{"compound": "MnCoNi6", "space_group": "P4/mmm", "system": "-1.5% uniaxial strain along [001]", "method": "MEAM (force field)", "V/N [Å³/atom]": 11.1}
{"compound": "KYS2", "space_group": "R-3m", "method": "GGA-PBE", "V/N [Å³/atom]": 26.2, "measured": "volume = 25.54 Å³/atom (293 K, diffraction)"}
{"compound": "CoNiSi4", "space_group": "R-3m", "system": "-1.5% uniaxial strain along [0001]", "method": "GFN1-xTB (tight binding)", "V/N [Å³/atom]": 14.1}
{"compound": "GaAl2Sb3", "space_group": "Cm", "system": "Cm order", "method": "MACE-MPA-0 (machine-learned potential)", "V/N [Å³/atom]": 29.9}
{"compound": "Y4SbO4Cl", "space_group": "P2/m", "method": "GGA-PBE", "V/N [Å³/atom]": 18.5}
{"compound": "Zn2SSe", "space_group": "Pmn21", "system": "+1.6% biaxial strain in the (010) plane", "method": "PET-OMAD-S (machine-learned potential)", "V/N [Å³/atom]": 21.1}
{"compound": "ordered W0.5Mo0.5N", "space_group": "P63/mmc", "system": "+1.5% biaxial strain in the (0001) plane", "method": "PET-MAD-S 1.6 (machine-learned potential)", "V/N [Å³/atom]": 10.3}
{"compound": "TiSiC2", "space_group": "P3m1", "system": "-0.75% biaxial strain in the (0001) plane", "method": "PBE+D2", "V/N [Å³/atom]": 11.6}
{"compound": "dipotassium fluorophosphate", "space_group": "Pnma", "method": "r²SCAN", "V/N [Å³/atom]": 16.1, "measured": "volume = 16.29 Å³/atom (diffraction)"}
{"compound": "rhodium(IV) oxide", "space_group": "Fm-3m", "method": "BLYP", "V/N [Å³/atom]": 10.3}
{"compound": "KBaInP2", "space_group": "P-4m2", "method": "GGA-PBEsol", "V/N [Å³/atom]": 37.5}
{"compound": "GdFe2Si2", "space_group": "I4/mmm", "method": "GGA-PBEsol", "V/N [Å³/atom]": 14.7}
{"compound": "TiSiTaC3", "space_group": "Imm2", "method": "PET-OMAD-S (machine-learned potential)", "V/N [Å³/atom]": 12.4}
{"compound": "LuAuSn", "space_group": "F-43m", "method": "r²SCAN", "V/N [Å³/atom]": 24.1, "measured": "volume = 23.58 Å³/atom (diffraction)"}
{"compound": "ScLaBiRuO6", "space_group": "R3", "method": "GGA-PBEsol", "V/N [Å³/atom]": 12.6}
{"compound": "Ni2HgSi", "space_group": "P4/mmm", "system": "at 12 GPa", "method": "GGA-PBE", "V/N [Å³/atom]": 12.6}
{"compound": "Pb3Ti2SnO9", "space_group": "Pm", "system": "+0.8% uniaxial strain along [010]", "method": "MACE-MPA-0 (machine-learned potential)", "V/N [Å³/atom]": 14.7}
{"compound": "NbW3CN3", "space_group": "Cm", "system": "-1.5% biaxial strain in the (001) plane", "method": "MACE-MPA-0 (machine-learned potential)", "V/N [Å³/atom]": 10.1}
{"compound": "orthorhombic silicon(IV) sulfide", "system": "+2.4% biaxial strain in the (001) plane", "method": "SevenNet-0+D3(BJ) (machine-learned potential)", "V/N [Å³/atom]": 24.8, "measured": "unstrained SiS2 (Ibam): volume = 24.65 Å³/atom (diffraction)"}
{"compound": "TaNbMo2Co12", "space_group": "P-6m2", "system": "-0.5% biaxial strain in the (0001) plane", "method": "PET-OMat-S (machine-learned potential)", "V/N [Å³/atom]": 11.7}
{"compound": "In2Al2N3Sb", "space_group": "P3m1", "system": "at 0.5 GPa", "method": "r²SCAN+D3(BJ)", "V/N [Å³/atom]": 16.3}
{"compound": "yttrium trialuminide", "space_group": "Fm-3m", "method": "GGA-PBEsol", "V/N [Å³/atom]": 19.5}
{"compound": "ordered Ge0.25Si0.75", "space_group": "Cm", "system": "-0.75% uniaxial strain along [100]", "method": "MACE-MPA-0 (machine-learned potential)", "V/N [Å³/atom]": 21.0}
{"compound": "ScSbTe3", "space_group": "C2/m", "method": "PBE+D3(BJ)", "V/N [Å³/atom]": 28.8}